Simulation summary

crystal & symmetry & system & experiment & theory & remark & result \\
\hline
monoclinic CaI$_6$MgTl$_2$ & Pm, No. 6 & - & - & vdW-DF3-opt1 & - & enthalpy of formation -1.35 eV per atom \\
MgHfRh4Zn2 & P4/mmm & - & - & r2SCAN & - & lattice parameter along the a axis 4.343 Å; c 6.153 Å; mass per unit volume 10.66 g/cm^3; mean nearest-neighbor separation 2.654 Å \\
cubic perovskite CsMgCl3 & Pm-3m & - & - & LDA & doubtful & harmonic mean of the directional hole effective masses 1.128 mₑ \\
orthorhombic C$_2$Hf$_3$N$_2$Zr & Pmm2, No. 25 & - & - & BEEF-vdW & - & D(E) averaged from about 0.2 eV below to about 0.2 eV above E$_F$ 0.190 states/eV per atom \\
tetragonal LiNaSc$_2$Te$_4$ & I$\bar{4}$, No. 82 & - & - & HSE06 & - & calculated electronic band gap 2.73 eV \\
RbLiNa2SeS & Imm2 & - & - & r2SCAN & - & enthalpy of formation -1.16 eV per atom \\
CsTlI2 & R3m & - & - & r2SCAN & - & volume per atom 50.7 Å^3/atom \\
tetragonal Ta$_2$V & I4/mmm, No. 139 & - & - & r2SCAN & - & electron-phonon resistivity at 300 K 26.6 μΩ cm \\
orthorhombic Co$_6$NbSn$_3$Zr$_2$ & Immm, No. 71 & - & - & HSE06 & - & enthalpy of formation -0.49 eV per atom \\
Ti2Rh2Co3Ni & Fmmm & - & - & HISS & - & calculated electronic band gap 0.00 eV \\
orthorhombic BrH$_2$I$_3$Tl$_2$ & Fmm2, No. 42 & - & - & rVV10 & - & volume per atom 32.1 Å^3/atom \\
zinc blende CdSe & F$\bar{4}$3m, No. 216 & under uniaxial strain of +1.5% in the [111] direction & unstrained CdSe (zincblende, F-43m): band gap 1.7 eV (300 K) & LDA & - & calculated E$_g$ (direct) 0.231 eV \\
rhombohedral AsGa$_2$Te & R$\bar{3}$m, No. 166 & - & - & OFR2 & - & D(E) averaged from about 0.2 eV below to about 0.2 eV above E$_F$ 0.295 states/eV per atom; average Fermi velocity 9.541 10⁵ m/s \\
rhombohedral CrNiO$_3$ & R$\bar{3}$, No. 148 & - & - & r2SCAN & - & lowest ω$_{opt}$(Γ) (< 0 if imaginary) 177.2 cm^-1 \\
monoclinic Mo$_3$O$_{12}$W & Cm, No. 8 & +1.2% (001) biaxial strain & - & LDA+U & - & calculated E$_g$ (direct) 1.629 eV \\
monoclinic CdO$_6$Ta$_2$ & C2/m, No. 12 & - & - & vdW-DF2 & doubtful & electron effective mass m* 0.74 mₑ \\
CaMgGe & P4/nmm & - & - & PBEsol & - & G$_{Hill}$ 34.77 GPa; VRH-averaged elastic modulus E 84.13 GPa; second-order elastic constant C$_{11}$ 98.28 GPa; second-order elastic constant C$_{12}$ 17.09 GPa; second-order elastic constant C$_{13}$ 28.96 GPa; second-order elastic constant C$_{33}$ 88.51 GPa \\
Ag2SrCdCl6 & R3 & - & - & SCAN & doubtful: it includes the strain energy of another functional's geometry & enthalpy of formation -1.48 eV per atom \\
monoclinic AlCdCuS$_3$ & Cm, No. 8 & -2% (001) biaxial strain & - & MACE-MPA-0 (machine-learned potential) & without LO-TO splitting & maximum zone-center phonon frequency (no LO-TO splitting) 438 cm^-1 \\
Ag4Au2TaNbSe7S & Pm & - & - & HSE06 & doubtful: it includes the strain energy of another functional's geometry & ΔH$_{mix}$ relative to Ag$_4$Au$_2$TaNbS$_8$ (P$\bar{4}$m2) and Ag$_4$Au$_2$TaNbSe$_8$ (P$\bar{4}$m2) -1.720 meV/atom \\
tetragonal NbO$_8$ScSi$_2$ & I$\bar{4}$m2, No. 119 & - & - & sX-LDA & - & calculated electronic band gap 4.39 eV \\
tetragonal H$_2$K$_2$Pd & I4/mmm, No. 139 & - & - & PET-OMat-S (machine-learned potential) & - & second-order elastic constant C$_{44}$ 8.04 GPa; ν (Hill average) 0.246; longitudinal sound velocity v$_l$ (polycrystalline) 3.315 km s⁻¹; polycrystalline shear wave velocity 1.924 km s⁻¹; elastic Debye temperature θ$_D$ 229.2 K \\
CsCl-type AlFe & - & - & volume 12.32 Å³/atom (diffraction) & HSE06 & - & volume per atom 11.4 Å^3/atom \\
hexagonal CuZn$_6$Zr$_2$ & P6/mmm, No. 191 & with the lattice vectors of Zr$_2$AgZn$_6$ & - & rev-vdW-DF2 & - & D(E) averaged from about 0.2 eV below to about 0.2 eV above E$_F$ 0.596 states/eV per atom \\